Computed values

| crystal | symmetry | system | theory | result | expt. |
|---|---|---|---|---|---|
| Tl3PS4 | Pnma | - | r2SCAN0 | heat of formation -0.56 eV atom⁻¹ | - |
| Zn2In2S5 | R3m | geometry: r2SCAN-rVV10 | HSE06 hybrid DFT | calculated energy band gap 0.86 eV | band gap 2.62 eV (IIIa, 300 K, direct, E perpendicular to c, reflection) |
| KClO4 | Pnma | - | revPBE+D3 | static ε_r 5.9 | static permittivity 5.9 (295 K, dielectric measurement at 2 MHz) |
| MoB-type WB | - | - | vdW-DF3-opt2 | bulk modulus B 352 GPa | bulk modulus 381 GPa (powder, radial X-ray diffraction in a diamond anvil cell to 36 GPa) |